When Rb2PdF6 (Fm-3m) is measured, the volume is 17.48 Å³/atom (diffraction). With r2SCAN+rVV10, we obtain for Rb2PdF6 (space group P6_3mc) a cell volume per atom of 16.0 Å^3/atom.